At the r²SCAN+D3(BJ) level, HfPt2Se4Te2 (space group Cm, No. 8) (+2% (001) biaxial strain) shows a V/N of 24.7 Å³ per atom.
According to rev-vdW-DF2, nitrogen (N) (space group Cmcm, No. 63) has a V/N of 20.6 Å³ per atom.
According to MACE-MPA-0+D3(BJ) (machine-learned potential), NaSbO3 (space group Cmcm) has a V/N of 11.5 Å³ per atom. As measured, NaSbO3 (R-3) has a volume of 12.92 Å³/atom (diffraction).
According to r²SCAN+D3(BJ), B5P2AsSb2 (space group Imm2, No. 44) has a V/N of 14.3 Å³ per atom.
At the PET-MAD-S 1.6 (machine-learned potential) level, Cu2ZnO4 (space group I4_1/a, No. 88) (+2.4% (001) biaxial strain) shows a V/N of 10.0 Å³ per atom.
According to HSE06, ScAl2GaN4 (space group Cmmm, No. 65) has a V/N of 9.4 Å³ per atom.
At the PET-OMat-S (machine-learned potential) level, CrNiF6 (space group R-3, No. 148) (-3% (0001) biaxial strain) shows a V/N of 12.1 Å³ per atom.
At the HSE06 level, rock-salt NbC (space group Fm-3m) shows a V/N of 11.0 Å³ per atom. Measurements on it find a volume of 11.16 Å³/atom (diffraction).
According to SevenNet-l3i5 (machine-learned potential), Sr3Ta2TiO9 (space group P-3m1, No. 164) (uniaxial strain ∥ [11-20]: -2.4%) has a V/N of 13.0 Å³ per atom.
According to PBEsol, inverse Heusler Fe2CoGe (+2% (110) biaxial strain) has a V/N of 11.4 Å³ per atom.
According to PBEsol, CdHg3Se3Te (space group Amm2) has a V/N of 30.2 Å³ per atom.
At the vdW-DF3-opt2 level, krypton (Kr) (space group P6_3/mmc, No. 194) shows a V/N of 44.1 Å³ per atom.